Formula	Symmetry	Case	Theory	Remark	Energy of formation [eV per atom]	observed
K2TiAs2	Ibam	-	PBE	-	-0.66	-
TiSnS3Se	P3m1	-	PBE+D3(BJ)	-	-0.87	-
EuSrNF	R3m	-	SevenNet-0 (machine-learned potential)	-	-1.95	-
CrNb2CN2	Imm2	-	MACE-MPA-0 (machine-learned potential)	-	-0.63	-
WHfCN	P4/mmm	-	revPBE	doubtful: it includes the strain energy of another functional's geometry	-0.40	-
CuCa2GaSe4	I-42m	-	PBEsol+D3(BJ)	-	-0.96	-
TaMo2CrN4	P-6m2	-	PBE	doubtful: it includes the strain energy of another functional's geometry	-0.54	-
PbSi4CGe4	R3m	-	LAK	doubtful: it includes the strain energy of another functional's geometry	0.44	-
ordered ScGa0.5Al0.5O3	Cm	-	WC	doubtful: it includes the strain energy of another functional's geometry	-2.93	-
beta-Si3N4	P63/m	started as P63	PET-MAD-S 1.6+D3(BJ) (machine-learned potential)	-	-1.36	formation enthalpy = -828 kJ/mol (powder, 298.15 K, fluorine combustion calorimetry)
CaPbZr2O6	P4mm	-	PBEsol	-	-2.93	-
Ge2ZrHfO6	Pmm2	-	PBE	doubtful: it includes the strain energy of another functional's geometry	-2.31	-
Hf4CdSnC2	P-6m2	-	PBE	-	-0.72	-
NbPtSi2	Pmmm	-	AM05	-	-0.59	-
Ni2OSI2	Pmm2	-	revTPSS	doubtful: it includes the strain energy of another functional's geometry	-0.21	-
MoAg	P-6m2	-	PBE	-	0.52	-
NaLiSbNbS6	R3	-	PBE	-	-0.71	-
ordered PbHf0.5Ti0.5O3	Fm-3m	-	LDA	-	-2.75	-
In2GaAl3As6	Cm	-	PET-MAD-S 1.6 (machine-learned potential)	-	-0.48	-
ordered AlAs0.5Sb0.5	R3m	-	PET-MAD-S 1.6 (machine-learned potential)	-	-0.40	-
MgCd3Zn2O6	P3m1	-	PBEsol	doubtful: it includes the strain energy of another functional's geometry	-1.38	-
MoFe2B4	Immm	-	PBEsol	-	-0.47	-
ordered SnS0.25Se0.25Te0.5	Pm	-	PET-OMat-S (machine-learned potential)	doubtful: it includes the strain energy of another functional's geometry	-0.34	-
ordered Sn0.5Si0.5HfO4	Pmmn	-	SevenNet-l3i5 (machine-learned potential)	-	-2.73	-
PbGeO2	P4/nmm	-	LDA	-	-1.27	-
GeTe3S	Cm	-	LDA	-	0.02	-
Cd4AsPCl2	P1	-	PBEsol	-	-0.37	-
Mg2Hg3O5	Imm2	-	LAK	doubtful: it includes the strain energy of another functional's geometry	-1.24	-
TiTa2C3	Cmcm	-	PET-OMat-S (machine-learned potential)	-	-0.78	-
HfVN2	Pmmm	-	SevenNet-0 (machine-learned potential)	-	-1.31	-
MoCTe	Cmc21	-	PBE+D3(BJ)	-	0.48	-
PbSiC2	P-4m2	-	MACE-MPA-0 (machine-learned potential)	-	0.62	-